Q: What does r2SCAN give for Cs5MnO4 [P-1]?
A: The largest atomic moment is 2.99 μB, the magnetisation is 0.00 T and the lead of parallel spins over the best other order is -23 meV per magnetic atom.

Task: estimate the r2SCAN result for LaFe4Sb12 [Im-3].
Answer: largest atomic moment 1.13 μB, magnetisation 0.00 T, size of the spin polarisation at Fermi level 0.0 % and lead of parallel spins over the best other order -16 meV per magnetic atom

Task: estimate the r2SCAN+rVV10 result for tetragonal MnPdPt$_2$ [P4/mmm].
Answer: largest atomic moment 4.06 μB, magnetisation 0.94 T, size of the spin polarisation at Fermi level 4 % and lead of parallel spins over the best other order 27 meV per magnetic atom

Task: estimate the r2SCAN result for tetragonal MnFe$_3$ [P4/mmm].
Answer: largest atomic moment 3.38 μB, magnetisation 1.20 T, size of the spin polarisation at Fermi level 42 % and lead of parallel spins over the best other order -44.4 meV per magnetic atom

Task: estimate the r2SCAN+U result for NaMnB2O5 [P-1].
Answer: largest atomic moment 3.34 μB, magnetisation 0.50 T and lead of parallel spins over the best other order 1 meV per magnetic atom

Experimentally, MnInO3 (P63cm) has an ordered moment of 3.25 μB (for Mn, at 1.5 K, by neutron diffraction, on a powder).
Q: What does PBE give for hexagonal MnInO$_3$ [P6$_3$/mmc]?
A: The largest atomic moment is 2.98 μB, the magnetisation is 0.00 T, the size of the spin polarisation at Fermi level is 0.0 % and the lead of parallel spins over the best other order is -84 meV per magnetic atom.

Task: estimate the r2SCAN result for Cd2Cr4SeS7 [R3m].
Answer: largest atomic moment 2.83 μB, magnetisation 0.50 T and lead of parallel spins over the best other order 14 meV per magnetic atom

Task: estimate the HSE06 result for Li7Fe6O13 [P1].
Answer: largest atomic moment 3.99 μB and magnetisation 0.05 T